Computed values

ordered CsCl0.2Br0.8 in I4/m by PET-OMAD-S (machine-learned potential) → cell volume per atom 45.3 Å^3/atom
InS in P63/mmc by rev-vdW-DF2 → cell volume per atom 26.8 Å^3/atom; vs experiment: InS (Pnnm): volume 23.29 Å³/atom (diffraction)
PbGeSe2 in P21/m by r2SCAN+rVV10 → cell volume per atom 26.5 Å^3/atom
ordered Ta0.2Nb0.8Ru in C2/m by r²SCAN → cell volume per atom 15.8 Å^3/atom
zinc-blende SiGe in F-43m by LDA → cell volume per atom 20.7 Å^3/atom
zinc-blende GaAs in F-43m by MACE-MPA-0+D3(BJ) (machine-learned potential) → cell volume per atom 22.8 Å^3/atom; vs experiment: volume 22.59 Å³/atom (diffraction)
W2S5O in I4/mmm by r²SCAN → cell volume per atom 22.9 Å^3/atom
LiSn2As2 in C2/m by GGA-PBE → cell volume per atom 24.1 Å^3/atom
CaMgSi2O6 in R-3 by MACE-MPA-0 (machine-learned potential) → cell volume per atom 11.5 Å^3/atom; vs experiment: CaMgSi2O6 (C2/c): volume 10.93 Å³/atom (10 K, diffraction)
ordered CdSe0.75S0.25 in P-43m by r²SCAN → cell volume per atom 28.0 Å^3/atom
Cs3LaLu2S6 in C2/m by PET-OMat-S (machine-learned potential) → cell volume per atom 29.8 Å^3/atom
BaCuO2 in Cmcm by GGA-PBEsol → cell volume per atom 16.1 Å^3/atom